Calculated properties

In₄GaAs₃Sb₂ [R3m] by r2SCAN meta-GGA -> a 4.386 Å, unit cell dimension c 53.81 Å, D_calc 5.540 g/cc, nearest-neighbor distance averaged over all atoms 2.628 Å
La2BiO2 [I4/mmm], +0.8% biaxial strain in the (001) plane by r2SCAN meta-GGA -> a 4.111 Å, unit cell dimension c 14.16 Å, D_calc 7.202 g/cc, nearest-neighbor distance averaged over all atoms 2.650 Å, minimum first-shell coordination distance d_min of La 2.380 Å, longest La bond length in the first coordination shell 2.380 Å [observed: unstrained La2BiO2 (I4/mmm): a = 4.084 Å (powder)]
ZnMgO₂ [Pmmn], 8 GPa by r2SCAN meta-GGA -> a 2.962 Å, length of lattice vector b 4.175 Å, unit cell dimension c 5.909 Å, D_calc 5.532 g/cc, nearest-neighbor distance averaged over all atoms 2.070 Å, minimum first-shell coordination distance d_min of Zn 2.087 Å
Bi₃GaAl₂Rb₃H₃ [R3] by HSE06 hybrid DFT -> a 7.817 Å, unit cell dimension c 19.25 Å, D_calc 4.941 g/cc, nearest-neighbor distance averaged over all atoms 2.213 Å
YRh [P21/m] by r2SCAN meta-GGA -> a 3.815 Å, length of lattice vector b 4.154 Å, unit cell dimension c 5.647 Å, D_calc 7.564 g/cc, nearest-neighbor distance averaged over all atoms 2.813 Å, average distance from Y to its 7 nearest neighbors 2.943 Å
gamma-PbCsI₃, -1% isotropic strain within the (001) plane by HSE06 hybrid DFT -> a 10.69 Å, length of lattice vector b 4.813 Å, unit cell dimension c 18.25 Å, D_calc 5.099 g/cc, nearest-neighbor distance averaged over all atoms 3.333 Å, minimum first-shell coordination distance d_min of Cs 3.943 Å [observed: PbCsI3 (Pnma): a = 8.864, b = 12.484, c = 8.578 Å (295 K, diffraction, on the paper's own axes)]
Sc2InAlN4 [Pm], +1.5% biaxial strain in the (010) plane by r2SCAN meta-GGA -> a 5.322 Å, length of lattice vector b 3.389 Å, unit cell dimension c 6.106 Å, D_calc 4.338 g/cc, nearest-neighbor distance averaged over all atoms 2.011 Å, minimum first-shell coordination distance d_min of In 2.171 Å
Ga₃AgLa₂ [P3m1], 1.5 GPa by r2SCAN meta-GGA -> a 4.570 Å, unit cell dimension c 7.796 Å, D_calc 7.006 g/cc, nearest-neighbor distance averaged over all atoms 2.839 Å, average Ga-site bond length (first coordination sphere) 3.028 Å
SnGeS4 [P-42c] by DFT (PBEsol) (remark: doubtful) -> a 5.630 Å
Au₂YGe₂ [I4/mmm], 6 GPa by r2SCAN meta-GGA -> a 4.243 Å, unit cell dimension c 10.43 Å, D_calc 11.10 g/cc, nearest-neighbor distance averaged over all atoms 2.606 Å, minimum first-shell coordination distance d_min of Ge 2.343 Å, longest Ge bond length in the first coordination shell 2.563 Å
VTa₅ [Cmmm], +1.5% isotropic strain within the (010) plane by r2SCAN meta-GGA -> a 4.693 Å, length of lattice vector b 13.55 Å, unit cell dimension c 3.307 Å, D_calc 15.09 g/cc, nearest-neighbor distance averaged over all atoms 2.761 Å, minimum first-shell coordination distance d_min of Ta 2.715 Å
Sn3PtS6Se2 [P3m1], -1.2% uniaxial strain along [11-20] by r²SCAN+D3(BJ) -> a 3.666 Å, unit cell dimension c 23.61 Å, D_calc 5.488 g/cc, nearest-neighbor distance averaged over all atoms 2.540 Å, minimum first-shell coordination distance d_min of Sn 2.558 Å, longest Sn bond length in the first coordination shell 2.667 Å